Within PBE, SnSi7C8 [P3m1] is found to have a formation energy of -0.06 eV per atom.
Within LDA, a sheet of VTe2 (+1% biaxial strain in its plane) is found to have a computed E_gap of 0.00 eV.
EuMg2Bi2 [P-3m1] was studied in PBEsol, where its crystal density equals 6.830 g/cc, its mean NN distance equals 2.998 Å, its a equals 4.766 Å, its lattice constant c equals 7.644 Å and its mean bond length between the Eu site and its 6 nearest neighbours equals 3.317 Å. As measured, it has a = 4.77, c = 7.846 Å (single crystal, single-crystal X-ray diffraction at 200 K).
Within PBE, RuMoCN [P-6m2] is found to have a computed E_gap of 0.00 eV.
beta′-AgZn (biaxially strained by -2% in the (001) plane) was studied in PBE, where its D(E) averaged from about 0.2 eV below to about 0.2 eV above EF equals 0.249 states/eV per atom, its Fermi-surface average of vF equals 14.01 10⁵ m/s and its half-trace of the in-plane stress tensor (compression negative) equals -0.689 GPa.
Within PBE, CdSnSi2O7 [C2] (biaxially strained by +1.5% in the (001) plane) is found to have a hole effective mass mh* harmonically averaged over directions of 1.971 mₑ, a strain energy of 3.172 meV atom⁻¹ and a half-trace of the in-plane stress tensor (compression negative) of 2.904 GPa.
Within PBEsol, SnSi3 [P-3m1] is found to have a mean atomic volume of 23.3 Å3/atom.
Within PBE, LuFe2Co2Pb2 [Pnnm] is found to have an a of 6.851 Å, a unit cell dimension b of 9.604 Å and a lattice constant c of 3.874 Å.